According to r2SCAN+U+rVV10, FeSeCl7 (space group P1, #1) has a formation energy of -0.69 eV/atom.

According to r2SCAN with independent particles and HSE06's gap, at 589 nm, Na4CaCd3Zr2O10 (space group P-1, #2) (gap: HSE06, wavelength: 589, thickness: 500) has a refractive index at 589 nm, if that lies below the direct gap of 1.96 and a birefringence at 589 nm, if that lies below the direct gap of 0.079.

At the r2SCAN+rVV10 level, Mn2PtTe (space group I4/mmm, #139) shows a density of 8.81 g/cm³, an energy above competing phases of 126 meV/atom, a cohesive energy of 4.42 eV/atom and a states at Fermi level of 0.62 per eV per atom.

According to r2SCAN meta-GGA, NaHf2O3(BO3) (space group P2_1/c, #14) has a formation energy of -3.22 eV/atom.

At the HSE06 hybrid DFT level, ringwoodite (Mg2SiO4) shows a bulk modulus in HSE06 of 190 GPa, a shear modulus in HSE06 of 126 GPa and a Young's modulus in HSE06 of 310 GPa. Experimentally, it has a bulk modulus of 182 GPa (ringwoodite (γ, spinel), 300 K) and a shear modulus of 119 GPa (γ, ringwoodite, spinel, single crystal, 298 K). Experimentally, Mg2SiO4 (orthorhombic, Pnma) has a Young's modulus of 201 GPa (293 K, polycrystal average from single-crystal data).

According to HSE06 hybrid DFT, Ba4CoFeN4 (space group Cm) has a formation energy of -0.48 eV/atom.

At the r2SCAN+rVV10 level, GeV2S5 (space group P-1, #2) shows a calculated band gap of 0.26 eV.

According to r2SCAN meta-GGA, Nb2Mn2Si (space group C2/m, #12) has a shear modulus of 119 GPa and a Young's modulus of 283 GPa.

According to r2SCAN meta-GGA, Ga3O2N (space group Pnma, #62) has a density of 5.41 g/cm³ and a cohesive energy of 4.51 eV/atom.

At the r2SCAN meta-GGA level, the (10-13) surface of LaPd5 (space group P6/mmm) shows a work function of 4.20 eV.

At the r2SCAN+rVV10 level, AgBi2Te4 (space group R-3m) shows a density of 7.20 g/cm³, an energy above competing phases of 36 meV/atom, a cohesive energy of 2.78 eV/atom and a states at Fermi level of 0.19 per eV per atom.

At the r2SCAN+U+rVV10 level, CrMoF7 (space group P-1) (remark: the magnetic order is undecided) shows a magnetic moment of 0.00 μB/atom.

According to r2SCAN+rVV10, NiSn2Te3 (space group P4/mmm, #123) (remark: the magnetic order is undecided) has a magnetic moment of 0.00 μB/atom.

At the r2SCAN meta-GGA level, ZrCo4Cd (space group F-43m, #216) shows a largest atomic moment of 1.75 μB and a lead of parallel spins over the best other order of 45 meV per magnetic atom.

According to r2SCAN meta-GGA, SrC2 (space group R-3m, #166) has a volume of 16.6 Å³/atom. When SrC2 (I4/mmm) is measured, the volume is 19.09 Å³/atom (diffraction).

At the r2SCAN meta-GGA level, ScRuSn2 (space group Immm, #71) shows a volume of 20.0 Å³/atom.